Computed values

cubic ZrPbO3 [Pm-3m] was studied in PET-OMat-S (machine-learned potential), where its polycrystalline P-wave velocity equals 5.748 km/s, its transverse acoustic velocity v_T in polycrystalline form equals 3.150 km/s and its Debye temperature from elastic constants equals 427.1 K.

Within MACE-MPA-0 (machine-learned potential), rock-salt PbSe [Fm-3m] is found to have a polycrystalline P-wave velocity of 3.047 km/s, a transverse acoustic velocity v_T in polycrystalline form of 1.673 km/s and a Debye temperature from elastic constants of 178.3 K. In experiments on it, the longitudinal speed of sound is 3200 m/s, or 3.2 km/s (300 K, ultrasonic pulse-echo), the transverse speed of sound is 1760 m/s, or 1.76 km/s (NaCl type) and the Debye temperature is 138 K (cubic, single crystal).

Within GGA-PBE, cubic perovskite SnPbO3 is found to have a polycrystalline P-wave velocity of 5.346 km/s, a transverse acoustic velocity v_T in polycrystalline form of 3.010 km/s and a Debye temperature from elastic constants of 412.9 K.

vacancy-ordered double perovskite SnRb2Br6 [Fm-3m] was studied in MACE-MPA-0 (machine-learned potential), where its polycrystalline P-wave velocity equals 2.029 km/s, its transverse acoustic velocity v_T in polycrystalline form equals 1.151 km/s and its Debye temperature from elastic constants equals 113.9 K.

2H-Si was studied in SCC-DFTB (tight binding), where its polycrystalline P-wave velocity equals 8.877 km/s, its transverse acoustic velocity v_T in polycrystalline form equals 5.198 km/s and its Debye temperature from elastic constants equals 628.3 K. In experiments on Si (Fd-3m), the longitudinal speed of sound is 8490 m/s (typical value) and the Debye temperature is 630 K (approximate, rounded value). In experiments on Si (diamond, Fd-3m), the transverse speed of sound is 5845 m/s, or 5.845 km/s (298 K).

Within ADP (force field), cubic Ni [Fm-3m] is found to have a polycrystalline P-wave velocity of 5.745 km/s, a transverse acoustic velocity v_T in polycrystalline form of 3.090 km/s and a Debye temperature from elastic constants of 463.2 K. As measured, it has a longitudinal speed of sound of 5.6 km/s (isotropic), a transverse speed of sound of 3000 m/s (298 K) and a Debye temperature of 450 K (face-centered cubic, calorimetric, low-temperature specific heat).

Within CHGNet 0.3.0 (machine-learned potential), Cu3Au-type Cu3Pd is found to have a polycrystalline P-wave velocity of 4.345 km/s, a transverse acoustic velocity v_T in polycrystalline form of 1.767 km/s and a Debye temperature from elastic constants of 254.6 K. As measured, Cu3Pd (disordered fcc (A1), Fm-3m) has a Debye temperature of 323 K (calorimetric).

rock-salt LuS [Fm-3m] was studied in SevenNet-l3i5 (machine-learned potential), where its polycrystalline P-wave velocity equals 3.960 km/s, its transverse acoustic velocity v_T in polycrystalline form equals 1.837 km/s and its Debye temperature from elastic constants equals 228.8 K.

cubic Hf2SiN4 [Fd-3m] was studied in r²SCAN, where its polycrystalline P-wave velocity equals 7.196 km/s, its transverse acoustic velocity v_T in polycrystalline form equals 4.213 km/s and its Debye temperature from elastic constants equals 617.0 K.

Within PET-OMat-S (machine-learned potential), cubic La3Sn intermetallic [Pm-3m] is found to have a polycrystalline P-wave velocity of 3.204 km/s, a transverse acoustic velocity v_T in polycrystalline form of 1.752 km/s and a Debye temperature from elastic constants of 183.2 K.

LiCdBi [F-43m] (on the lattice of LiMgBi) was studied in GGA-PBEsol, where its polycrystalline P-wave velocity equals 3.037 km/s, its transverse acoustic velocity v_T in polycrystalline form equals 1.613 km/s and its Debye temperature from elastic constants equals 181.8 K.

Within PET-OMat-S (machine-learned potential), cubic ordered In0.75Ga0.25P [P-43m] (same cell size and shape as In3GaAs4) is found to have a polycrystalline P-wave velocity of 4.292 km/s, a transverse acoustic velocity v_T in polycrystalline form of 2.777 km/s and a Debye temperature from elastic constants of 298.2 K.

Within GFN1-xTB (tight binding), zinc-blende Si0.5Ge0.5 is found to have a polycrystalline P-wave velocity of 5.954 km/s, a transverse acoustic velocity v_T in polycrystalline form of 3.280 km/s and a Debye temperature from elastic constants of 381.9 K.

B1 CdSe was studied in MACE-MPA-0 (machine-learned potential), where its polycrystalline P-wave velocity equals 3.701 km/s, its transverse acoustic velocity v_T in polycrystalline form equals 1.978 km/s and its Debye temperature from elastic constants equals 229.1 K. When CdSe (P63mc) is measured, the longitudinal speed of sound is 3.68 km/s (polycrystal, 295 K, ultrasonic pulse-echo), the transverse speed of sound is 1.59 km/s and the Debye temperature is 181 K.

cubic LaB6 (lanthanum boride) [Pm-3m] (same cell size and shape as CaB6) was studied in MACE-MPA-0 (machine-learned potential), where its polycrystalline P-wave velocity equals 8.611 km/s, its transverse acoustic velocity v_T in polycrystalline form equals 4.720 km/s and its Debye temperature from elastic constants equals 725.7 K. When unstrained LaB6 (Pm-3m) is measured, the Debye temperature is 885 K.

cubic AlCo intermetallic [Pm-3m] (same cell size and shape as SiCo) was studied in MACE-MPA-0 (machine-learned potential), where its polycrystalline P-wave velocity equals 8.598 km/s, its transverse acoustic velocity v_T in polycrystalline form equals 4.811 km/s and its Debye temperature from elastic constants equals 730.3 K. In the lab, unstrained AlCo (Pm-3m) shows a Debye temperature of 630 K (calorimetric, adiabatic low-temperature calorimetry).

cubic LiMgPdSn intermetallic [F-43m] was studied in PET-OMat-S (machine-learned potential), where its polycrystalline P-wave velocity equals 4.342 km/s, its transverse acoustic velocity v_T in polycrystalline form equals 2.295 km/s and its Debye temperature from elastic constants equals 295.8 K.

cubic Ti3InN4 (titanium indium nitride) [Pm-3m] was studied in SevenNet-l3i5 (machine-learned potential), where its polycrystalline P-wave velocity equals 8.372 km/s, its transverse acoustic velocity v_T in polycrystalline form equals 4.331 km/s and its Debye temperature from elastic constants equals 659.0 K.

rock-salt InN [Fm-3m] was studied in RPBE, where its polycrystalline P-wave velocity equals 5.771 km/s, its transverse acoustic velocity v_T in polycrystalline form equals 3.340 km/s and its Debye temperature from elastic constants equals 466.3 K. Measurements on InN (P63mc) find a Debye temperature of 660 K (calorimetric, fit over narrow temperature range, heat capacity Debye fit).

delta′-NbN was studied in LDA, where its polycrystalline P-wave velocity equals 8.502 km/s, its transverse acoustic velocity v_T in polycrystalline form equals 4.866 km/s and its Debye temperature from elastic constants equals 734.5 K. In the lab, NbN (hexagonal epsilon-NbN, P63/mmc) shows a longitudinal speed of sound of 8.77 km/s (ceramic, 300 K, ultrasonic interferometry) and a transverse speed of sound of 4.91 km/s (ceramic, 300 K, ultrasonic interferometry). In the lab, NbN (phase not stated) shows a Debye temperature of 309 K.

cubic Al3Ag intermetallic [Pm-3m] was studied in EAM (force field), where its polycrystalline P-wave velocity equals 5.320 km/s, its transverse acoustic velocity v_T in polycrystalline form equals 2.421 km/s and its Debye temperature from elastic constants equals 317.9 K.

rock-salt HfC [Fm-3m] was studied in PET-OMat-S (machine-learned potential), where its polycrystalline P-wave velocity equals 6.016 km/s, its transverse acoustic velocity v_T in polycrystalline form equals 3.651 km/s and its Debye temperature from elastic constants equals 517.3 K. Measurements on it find a Debye temperature of 549 K (calorimetric, per gram-atom of alloy, low-temperature heat capacity).

cubic NbMnCoAl intermetallic [F-43m] was studied in GGA-PBE, where its polycrystalline P-wave velocity equals 6.921 km/s, its transverse acoustic velocity v_T in polycrystalline form equals 3.902 km/s and its Debye temperature from elastic constants equals 547.5 K.

cubic BaB6 (barium boride) [Pm-3m] was studied in AM05, where its polycrystalline P-wave velocity equals 8.634 km/s, its transverse acoustic velocity v_T in polycrystalline form equals 5.513 km/s and its Debye temperature from elastic constants equals 812.9 K. Experimentally, it has a Debye temperature of 824 K.

cubic ZnAl2O4 (zinc aluminum oxide) [Fd-3m] (same cell size and shape as ZnGa2O4) was studied in SevenNet-l3i5 (machine-learned potential), where its polycrystalline P-wave velocity equals 7.675 km/s, its transverse acoustic velocity v_T in polycrystalline form equals 4.537 km/s and its Debye temperature from elastic constants equals 676.8 K.

Within GGA-PBE, cubic Li2TlPb intermetallic [Fm-3m] (same cell size and shape as Li2CdPb) is found to have a polycrystalline P-wave velocity of 2.753 km/s, a transverse acoustic velocity v_T in polycrystalline form of 1.385 km/s and a Debye temperature from elastic constants of 169.9 K.

Within SevenNet-0 (machine-learned potential), CsCdCl3 [Pm-3m] (on the lattice of CsCdBr3) is found to have a polycrystalline P-wave velocity of 2.613 km/s, a transverse acoustic velocity v_T in polycrystalline form of 1.486 km/s and a Debye temperature from elastic constants of 149.7 K.

Within SevenNet-l3i5 (machine-learned potential), cubic Sr2PbHfO6 (strontium lead hafnium oxide) [Fm-3m] is found to have a polycrystalline P-wave velocity of 5.494 km/s, a transverse acoustic velocity v_T in polycrystalline form of 3.014 km/s and a Debye temperature from elastic constants of 406.5 K.

Within GFN1-xTB (tight binding), cubic Nb [Im-3m] is found to have a polycrystalline P-wave velocity of 4.254 km/s, a transverse acoustic velocity v_T in polycrystalline form of 2.045 km/s and a Debye temperature from elastic constants of 256.3 K. Experiment gives Nb (Im-3m) a longitudinal speed of sound of 4900 m/s (bcc), a transverse speed of sound of 2092 m/s (293 K) and a Debye temperature of 276 K (bcc).

RbSnBr3 [Pm-3m] was studied in PET-OMat-S (machine-learned potential), where its polycrystalline P-wave velocity equals 2.890 km/s, its transverse acoustic velocity v_T in polycrystalline form equals 1.503 km/s and its Debye temperature from elastic constants equals 145.7 K.

cubic perovskite TiCaO3 (2.5 GPa) was studied in PET-OMat-S (machine-learned potential), where its polycrystalline P-wave velocity equals 9.130 km/s, its transverse acoustic velocity v_T in polycrystalline form equals 5.187 km/s and its Debye temperature from elastic constants equals 758.5 K. As measured, TiCaO3 (orthorhombic, Pnma) at ambient pressure has a longitudinal speed of sound of 8.84 km/s (polycrystal). As measured, TiCaO3 (perovskite, Pnma) has a transverse speed of sound of 5.07 km/s (isotropic aggregate value). As measured, TiCaO3 (perovskite, Pnma) at ambient pressure has a Debye temperature of 750 K (from elastic constants, from room-temperature mean sound velocity).

Within GFN1-xTB (tight binding), ST12 Ge is found to have a polycrystalline P-wave velocity of 4.516 km/s, a transverse acoustic velocity v_T in polycrystalline form of 2.662 km/s and a Debye temperature from elastic constants of 311.7 K. Experiment gives Ge (Fd-3m) a longitudinal speed of sound of 5400 m/s (low frequency) and a transverse speed of sound of 3.1 km/s (293 K). Experiment gives Ge (diamond, Fd-3m) a Debye temperature of 374 K (300 K).